{"formula": "rock-salt ClTl", "case": "-1% biaxial strain in the (110) plane", "xc": "PET-OMat-S (machine-learned potential)", "volume per atom [A^3/atom]": 34, "experiment": "unstrained ClTl (Pm-3m): volume 29.68 Å³/atom (diffraction)"}
{"formula": "monoclinic benzene (C₆H₆)", "sg": "P2₁/c", "xc": "r2SCAN+D3(BJ)", "remark": "doubtful: two programs disagree under rVV10", "volume per atom [A^3/atom]": 9, "experiment": "volume 8.37 Å³/atom (120 K, diffraction)"}